DFT results

PET-OMAD-S (machine-learned potential) predicts that CdTl2SnSb4 (Cm) (remark: without LO-TO splitting) has an ω$_{max}$(Γ) of 176 cm⁻¹.
SevenNet-l3i5 (machine-learned potential) predicts that cubic InBTeF$_{4}$ (F$\bar{4}$3m) (remark: without LO-TO splitting) has an ω$_{max}$(Γ) of 989 cm⁻¹.
PBE+D3(BJ) gives 4H-SnS2 (P63mc) (-0.8% biaxial strain in the (0001) plane) (remark: without LO-TO splitting) an ω$_{max}$(Γ) of 356 cm⁻¹. Experiment gives unstrained SnS2 (P-3m1) a highest zone-centre phonon of 339 cm⁻¹ (single crystal, room-temperature far-infrared reflectivity).
PBE gives cubic K$_{2}$SbNbO$_{6}$ (Fm$\bar{3}$m) (remark: without LO-TO splitting) an ω$_{max}$(Γ) of 794 cm⁻¹.
WC gives orthorhombic Ti$_{2}$CdPb (Pmmm) (+0.75% (001) biaxial strain) (remark: without LO-TO splitting) an ω$_{max}$(Γ) of 224 cm⁻¹.
PET-OMat-S (machine-learned potential) gives a two-dimensional (2D) nanosheet of GeSe (ε$_{biax}$ = +0.75% in plane) (remark: without LO-TO splitting) an ω$_{max}$(Γ) of 233 cm⁻¹.
Stillinger-Weber (force field) predicts that a two-dimensional (2D) nanosheet of MoSSe (ε$_{biax}$ = +3% in plane) (remark: without LO-TO splitting) has an ω$_{max}$(Γ) of 478 cm⁻¹.
PBE gives NaCl-type ScP (remark: without LO-TO splitting) an ω$_{max}$(Γ) of 302 cm⁻¹.